According to GFN1-xTB (tight binding), In3AlGa2P6 (P31m) ((0001) biaxial strain, ε = -2%) has an energy relative to the unstrained cell of 8.863 meV/atom and a mean in-plane stress, positive in tension of -3.027 GPa.
According to PET-MAD-S 1.6 (machine-learned potential), Ga3In2Sb5 (Imm2) has an elastic Debye temperature of 222.8 K.
According to DFT (PBEsol), RuNiGe2 (P21) ((010) biaxial strain, ε = -1.6%) has a calculated band gap of 0.0 eV.
At the DFT (PBE) level, Mn3AlC (Pm-3m) shows a net magnetic moment of 0.8 μB per atom. In the lab, it shows a net moment of 0.72 μB/atom (extrapolated to 0 K, from the saturation magnetisation, on an induction-melted alloy).